PBE+D3(BJ) predicts that orthorhombic Mo2 Re1 S8 W1 [Pmm2, orthorhombic] has a DOS near EF (about ±0.4 eV) of 0.238 states/eV per atom. PBE+D3 gives rhombohedral LaAlO3 [R-3c] (remark: doubtful: it includes the strain energy of another functional's geometry) an E_form of -3.33 eV/atom. In experiments on LaAlO3 (R-3c), the formation enthalpy is -3588 kJ/mol for La2Al2O6 (298 K). PET-OMat-S+D3(BJ) (machine-learned potential) predicts that a 2D sheet of orthorhombic ordered WS0.5Se1.5 [Pmc2_1, orthorhombic] (2 ML) has a cleavage energy of 0.58 J/m2. DFT (PBEsol) predicts that a tetragonal ordered GaAs0.2Sb0.8(100) slab [I-4, tetragonal] (4.8 Å slab) has a γ_surf of 0.83 J/m2. hybrid DFT (HSE06) gives monoclinic tantalum diarsenide [C2/m, monoclinic] (remark: doubtful: so small a gap may close between the k-points) a calculated VBM–CBM gap of 0.09 eV. DFT (r2SCAN) gives the Sc_In defect in tetragonal Al2 Ga3 In1 N6 [P-4m2, tetragonal] (site fraction 1/4) a substitutional energy of -3.59 eV. DFT (PBEsol) predicts that a tetragonal zinc tin antimonide(001) slab [P-4m2, tetragonal] (9.4 Å slab) has an avg. NN distance rNN of 2.846 Å, a distance between the top and bottom atomic planes of the slab of 8.418 Å and a shortest nearest-neighbor distance of 2.813 Å. DFT (PBEsol) predicts that the neutral Va_Hf defect in monoclinic C4 Hf1 Nb1 Ta2 [C2/m, monoclinic] (32-atom cell, μi = μi(pure element)) has a defect formation energy of 5.74 eV. DFT (r2SCAN) predicts that the (001) surface of W2MoSi6 [C222] (13.3 Å film) has a workfunction of 4.24 eV. r²SCAN+D4 gives the neutral Va_O defect in hexagonal Ag1 La1 O2 [P6_3/mmc, hexagonal] (32-atom cell, μi = μi(pure element)) a defect formation energy of 4.57 eV. DFT (PBEsol) predicts that fluorite zirconium(IV) oxide has a cell volume per atom of 10.8 Å^3/atom. When ZrO2 (Fm-3m) is measured, the volume is 11.34 Å³/atom (diffraction). DFT (LDA) predicts that a tetragonal Cl2 Mg1 Na4 Te2(100) slab [I4/mmm, tetragonal] (8.8 Å slab) (remark: doubtful: it includes the strain energy of another functional's geometry) has a γ_surf of 0.26 J/m2. DFT (r2SCAN) gives a trigonal Ge3 Si2 Sn1(11-20) slab [P3m1, trigonal] (4.1 Å film with H-terminated surfaces) a CBM depth below vacuum of 2.83 eV. revPBE gives a (001)-oriented film of Au1 Ga1 (around 10 Å in thickness) a workfunction of 4.13 eV. PBE+D3(BJ) gives the neutral Va_Pt defect (site 2 of 3) in trigonal Pt3 Se5 Te1 [P3m1, trigonal] (36-atom cell, μi = μi(pure element)) a defect formation energy of 2.15 eV. DFT (PBE) gives monoclinic Al1 In1 N8 Sc6 [P2/m, monoclinic] an E_form of -1.49 eV/atom. DFT (r2SCAN) gives an orthorhombic Hf1 N1 Ti1(100) slab [Cmmm, orthorhombic] (13.9 Å slab) a DOS near EF (about ±0.2 eV) of 0.518 states/eV per atom. r²SCAN+D3(BJ) predicts that monoclinic Al5 Ga3 S2 Se3 Te3 [Pm, monoclinic] has a cell volume per atom of 26.2 Å^3/atom. PBE+D3(BJ) gives monoclinic Ge1 N4 Si2 [P2_1/m, monoclinic] (remark: doubtful: it includes the strain energy of another functional's geometry) an E_form of -0.82 eV/atom. DFT (PBEsol) gives a monoclinic Fe2 Ni3(100) slab [C2/m, monoclinic] (10.8 Å slab) a DOS near EF (about ±0.2 eV) of 1.065 states/eV per atom, a DOS spin polarization near EF of -69.95 % and a largest atomic spin magnetic moment of 2.870 μB. HSE06@PBE predicts that the (10-10) surface of wurtzite CdTe [P63mc] (7.9 Å film) has an ionisation energy of 5.68 eV. Experiment gives CdTe (F-43m) an ionisation energy of 5.72 eV. DFT (PBEsol) gives the neutral Ge_Si defect (next to 4 Si) in orthorhombic ordered Ge0.25Si0.75 [Amm2, orthorhombic] (in-plane strain: +0.75% biaxial, plane: (11-20), cell size: 32 atoms, μ_Si at the Si-rich limit) a defect formation energy of -0.11 eV. hybrid DFT (HSE06) predicts that Si substituting for Sc in a sheet of ScTeCl (under +1% of biaxial strain in its plane, 8.33% Si) (remark: doubtful) has an ionisation energy of 5.08 eV. PBEsol+U gives the Pb_Ba defect in cubic Ba2 Mn1 O6 Ti1 [Fm-3m, cubic] (site fraction 1/8) (remark: not the ground state) a total magnetic moment per cell of 12 μB and a largest atomic spin magnetic moment of 2.633 μB.